Computed values

1. monoclinic FeCrS3 (C2/m): r²SCAN computed direct gap E_g^dir 0.88 eV
2. hexagonal K2SiF6: G0W0 with spin-orbit coupling computed band gap 12.8 eV [experiment: K2SiF6 (Fm-3m): optical gap = 9.6 eV (powder, 7.3 K, exciton peak in synchrotron VUV luminescence excitation spectrum)]
3. monoclinic Mg3V2O5 (P2_1/m): r²SCAN enthalpy of formation -2.7 eV atom⁻¹
4. cubic Na2CrO4 (Fd-3m): r²SCAN enthalpy of formation -2.0 eV atom⁻¹ [experiment: Na2CrO4 (Cmcm): formation enthalpy = -317.6 kcal/mol, or -1.967 eV/atom (298 K)]
5. tetragonal Hf2GeSiO8 (I-4): r²SCAN average volume per atom 10 Å3/atom
6. rhombohedral CoGeO3 (R-3): r2SCAN+U maximum local moment m_max 2.58 μB, magnetization 0.00 T, energy of the lowest non-ferromagnetic order relative to the ferromagnetic state -5 meV per magnetic atom [experiment: CoGeO3 (C2/c): ordered moment = 2.86 μB (single crystal, for Co, 3 K, single-crystal neutron diffraction)]
7. BrClO4 (P21): r2SCAN+D4 net magnetization 0.0 μ_B/atom
8. Li2S2O6 (R-3): r²SCAN mass per unit volume 1.88 g/cm³, ΔE vs. competing phases 101 meV/atom, atomisation energy per atom 4.28 eV atom⁻¹